DFT results

intermetallic TiNbRu2 (Cmcm) was studied in HSE06, where its computed band gap equals 0.00 eV.
TiTe2 (titanium(IV) telluride) (Cm) was studied in HSE06+D3(BJ), where its computed band gap equals 0.00 eV. When TiTe2 (P-3m1) is measured, the band gap is 0 eV (metallic, no gap).
GaAlN2 (P-4m2) (+0.8% biaxial strain in the (001) plane) was studied in r²SCANh, where its computed band gap equals 3.94 eV.
SiC (carborundum) (P42/mnm) (biaxially strained by +0.8% in the (001) plane) was studied in HSE06, where its computed band gap equals 3.03 eV. When unstrained SiC (2H, P63mc) is measured, the band gap is 3.33 eV (indirect).
Within r2SCAN, As4 Hg1 In4 Se1 (R3m) is found to have a computed band gap of 0.00 eV.
Within HSE06+D3(BJ), Ga4 S3 Te1 (P3m1) is found to have a computed band gap of 0.93 eV.
Ba3 Hf1 O9 Ti1 Zr1 (P3m1) (biaxially strained by +2% in the (0001) plane) was studied in LDA, where its computed band gap equals 2.33 eV.
LuCo2Ge2 (lutetium cobalt germanide) (I4/mmm) (+3% uniaxial deformation along [001]) was studied in MS-B86bl, where its computed band gap equals 0.00 eV.
InAlPAs (R3m) was studied in r2SCAN, where its computed band gap equals 1.66 eV.
intermetallic RhNiMg2 (P4/mmm) was studied in r2SCAN, where its computed band gap equals 0.00 eV.
Rb4Li2BiSb (Amm2) was studied in GW (G₀W₀@r²SCAN), where its computed band gap equals 1.36 eV.
Within rVV10, CaPb2Cl6 (calcium lead chloride) (C2/m) is found to have a computed band gap of 3.62 eV.
NaY2AgSe4 (sodium yttrium silver selenide) (P2/m) (pressurized to 3 GPa) was studied in HSE06, where its computed band gap equals 2.37 eV.
Within HSE06, Hf4NiGe (I422) is found to have a computed band gap of 0.00 eV.
Within SCAN, SrMgC4 (strontium magnesium carbide) (Cmmm) is found to have a computed band gap of 2.29 eV.
Within HSE06, TiO2 (titanium(IV) oxide) (I4/mmm) is found to have a computed band gap of 5.03 eV. In the lab, TiO2 (TiO2(B)) shows a band gap of 3.0 eV (n-type).
intermetallic LaPd2Al (R-3m) was studied in LDA+SOC, where its computed band gap equals 0.00 eV.
Within r2SCAN, Sr2ZnO3 (Pnma) is found to have a computed band gap of 3.29 eV.
Within HSE06, PdAuAgSn2 (P3m1) (on the lattice of PdAuCuSn2) is found to have a computed band gap of 0.00 eV.
BaCu2O3 (barium copper oxide) (Cmmm) was studied in optB86b-vdW, where its computed band gap equals 0.00 eV.
BaSr2Te3 (barium strontium telluride) (P-3m1) was studied in HLE16, where its computed band gap equals 2.92 eV.
K4CaSnSe2Te2 (Pm) was studied in PBEsol+D3(BJ), where its computed band gap equals 1.14 eV.
Ge3 Si1 Ta3 Te4 Zr1 (Cm) was studied in SOGGA11, where its computed band gap equals 0.00 eV.
Within r²SCAN+rVV10, intermetallic Fe2CoPd3 (P2/m) is found to have a computed band gap of 0.00 eV.
RbPdH3 (rubidium palladium hydride) (P63/mmc) was studied in r2SCAN, where its computed band gap equals 0.00 eV.
Within HSE12s, CaSe3 (calcium selenide) (Cmcm) is found to have a computed band gap of 0.68 eV.
BaCa4Cd (P4/mmm) was studied in HSE06, where its computed band gap equals 0.00 eV.
Within HSE06, Ga2 Mg2 N1 P1 (Imma) is found to have a computed band gap of 0.00 eV.
Br4 Cl1 Fr2 Na3 (C2/m) was studied in HSE06, where its computed band gap equals 5.01 eV.
Within GW (G₀W₀@HSE06), AuBiS2 (gold bismuth sulfide) (R-3m) (biaxially strained by +1.5% in the (0001) plane) is found to have a computed band gap of 1.25 eV.
intermetallic W3Fe5 (P4/mmm) was studied in AM05+SOC, where its computed band gap equals 0.00 eV.
Within LDA, PdP2 (palladium diphosphide) (C2/c) (-1.6% uniaxial deformation along [001]) is found to have a computed band gap of 0.31 eV. Experiment gives unstrained PdP2 (C2/c) a band gap of 0.65 eV.